{"compound": "TiHg2Ag2S4", "space_group": "I-42m", "method": "DFT (PBEsol)", "formation enthalpy [eV per atom]": -0.26}
{"compound": "Ga4InP2As3", "space_group": "Imm2", "system": "biaxially strained by -4.5% in the (001) plane", "method": "PET-OMAD-S (machine-learned potential)", "volume per atom [Å^3/atom]": 21.6}
{"compound": "Ni2LaS4", "space_group": "I4_1/a", "method": "PBEsol+DMFT", "maximum dynamically screened moment of a d shell in the paramagnetic state [μ_B]": 0.374, "largest instantaneous d-shell magnetic moment [μ_B]": 1.023, "quasiparticle mass renormalisation": 1.654}
{"compound": "CoPd2Pt4", "space_group": "R3m", "method": "MACE-MPA-0 (machine-learned potential)", "lowest ω_opt(Γ) (< 0 if imaginary) [cm⁻¹]": 33.40}
{"compound": "PbHgSTe", "space_group": "R3m", "system": "at 0.5 GPa", "method": "DFT (r2SCAN)", "volume per atom [Å^3/atom]": 27.3}
{"compound": "CaSn2S3", "space_group": "I4/mmm", "method": "hybrid DFT (HSE06)", "volume per atom [Å^3/atom]": 24.3}
{"compound": "Ta2LuLaN4O2", "space_group": "Fmm2", "method": "LC-ωPBE", "strong optical absorption onset E_onset at 10 μm⁻¹ [eV]": 7.068, "R(589 nm) [%]": 15.64, "index of refraction n for 589 nm light": 2.309, "k at 589 nm": 0.000, "index of refraction n for 193 nm light": 2.829, "k at 193 nm": 0.000}
{"compound": "PtI2Br", "space_group": "C2/c", "system": "biaxially strained by +2% in the (001) plane", "method": "r2SCAN0", "calculated VBM–CBM gap [eV]": 1.85}
{"compound": "C4H6I2N2Zn", "space_group": "Cmcm", "system": "at 2 GPa", "method": "HSE06+D3", "a [angstrom]": 8.288, "lattice parameter b [angstrom]": 10.61, "c-axis length [angstrom]": 10.26, "ρ_calc [g/cc]": 2.953, "average distance from each atom to its closest neighbor [angstrom]": 1.356, "shortest N–neighbor distance in the first coordination shell [angstrom]": 1.148, "observed": "C4H6I2N2Zn (Cmcm): a = 8.705, b = 11.391, c = 10.512 Å (220 K, diffraction, on the paper's own axes)"}
{"compound": "CdO", "space_group": "Fm-3m", "system": "+2% biaxial strain in the (110) plane", "method": "DFT (r2SCAN)", "volume per atom [Å^3/atom]": 13.3, "observed": "unstrained CdO (Fm-3m): volume 12.94 Å³/atom (diffraction)"}
{"compound": "Au5Ti3", "space_group": "P4/mmm", "system": "[001], [100] shear strain component = +2.25%", "method": "mBEEF", "net magnetization [μB/atom]": 0.32}
{"compound": "Hf2TaC2N", "space_group": "Imm2", "method": "DFT (PBEsol)", "D(E) averaged from about 0.2 eV below to about 0.2 eV above EF [states/eV per atom]": 0.269}
{"compound": "HfCuGeSi", "space_group": "P4/nmm", "method": "MACE-MPA-0 (machine-learned potential)", "Hill-averaged shear modulus GH [GPa]": 76.74, "Young's modulus E in the Hill approximation [GPa]": 191.0, "elastic stiffness coefficient c11 [GPa]": 212.7, "elastic stiffness coefficient c12 [GPa]": 91.09, "elastic stiffness coefficient c13 [GPa]": 90.11, "elastic stiffness coefficient c33 [GPa]": 162.7}
{"compound": "MnMoTa", "space_group": "Imma", "method": "SevenNet-l3i5 (machine-learned potential)", "formation enthalpy [eV per atom]": -0.18}
{"compound": "Mn3Si", "space_group": "Fm-3m", "system": "+1% biaxial (001) strain at constant perpendicular cell length", "method": "MS-PBEl", "D(E) averaged from about 0.2 eV below to about 0.2 eV above EF [states/eV per atom]": 0.461, "average vF [10⁵ m/s]": 2.777, "spin polarization P close to the Fermi level [%]": -92.58, "largest local magnetic moment (spin contribution) [μ_B]": 1.386, "observed": "unstrained Mn3Si (Heusler type, Fm-3m): ordered moment 2 μB (for Mn, Mn I site, approximate)"}
{"compound": "ReVNb2S8", "space_group": "Imm2", "method": "TASK", "D(E) averaged from about 0.4 eV below to about 0.4 eV above EF [states/eV per atom]": 0.382}